Calculated properties

Measurements on CdZn3O4 (alloy, P63mc) find a band gap of 2.46 eV (film, near-band-edge luminescence). With HSEsol, we obtain for cadmium zinc oxide (CdZn₃O₄) (I4̄2m) a calculated energy band gap of 1.78 eV.
Calculations on SrMgHg₂Al₂ intermetallic (C2/m) with r2SCAN yield a lattice constant a of 7.974 Å, a length of lattice vector b of 4.592 Å, a lattice parameter c of 7.637 Å, a density of 6.736 g cm⁻³, a ⟨d_NN⟩ of 2.855 Å and an avg. distance from Sr to its 14 NNs of 3.529 Å.
With r2SCAN, we obtain for the (11-20) surface of KGeO6I (P312) (5.0 Å film) a surface formation energy of 0.84 J/m².
Calculations on Al substituting for Zn (next to 4 Te) in Cd2Zn2STe3 (Pm) (1 in 8) with PBEsol (remark: doubtful) yield a substitutional energy of 0.82 eV.